DFT results

| Crystal | Symmetry | Functional | Result | experimental value |
|---|---|---|---|---|
| PbSb2O6-type manganese(II) antimonate | - | r²SCAN | maximum local moment m_max 4.32 Bohr magnetons; saturation magnetic polarisation J_s 0.00 T; energy of the lowest non-ferromagnetic order relative to the ferromagnetic state -7 meV per magnetic atom | saturation moment per atom = 0.5444 μB (powder, in a saturating field, 2.4 K, pulsed-field magnetisation up to 25 T); MnSb2O6 (P321): ordered moment = 4.6 μB (for Mn, at 2.6 K, by neutron diffraction, on a powder) |
| Pd4Ni3 (105) surface | #139 | r²SCAN | electron work function 4.65 eV | - |
| Li2Hf2IrPtAlSn | I212121 | HSE06 | calculated direct band gap 2.03 eV; calculated E_g (with SOC) 1.62 eV | - |
| W4HfO12 | #2 | HSE06 | calculated direct band gap 0.69 eV; crystallographic density D_x 8.85 g/cm³; E_hull (compound itself excluded from the hull) 133 meV/atom | - |
| Cu2Ag2SeO5 | #4 | r2SCAN+rVV10 | calculated energy gap 0.43 eV | - |
| Zr3PtB3 | P2/m | r²SCAN | calculated energy gap 0.00 eV | - |
| In2Fe3O6 | #2 | r2SCAN+U | magnetic moment 0.00 Bohr magnetons per atom | - |
| Fe6WSi | #123 | r²SCAN | shear modulus of elasticity 95 GPa; elastic modulus 242 GPa | - |
| GeSb2Se5 | #12 | r2SCAN+rVV10 | ΔH_f -0.27 eV atom⁻¹ | - |
| MoWBeMgN4 | #160 | HSE06 | calculated direct band gap 1.16 eV | - |
| V2PtTe3 | #11 | r2SCAN+rVV10 | maximum local moment m_max 1.99 Bohr magnetons; saturation magnetic polarisation J_s 0.00 T; abs(P(E_F)) 0.00 %; energy of the lowest non-ferromagnetic order relative to the ferromagnetic state -16 meV per magnetic atom | - |
| HfZnN | #7 | r²SCAN | ΔH_f -1.22 eV atom⁻¹ | - |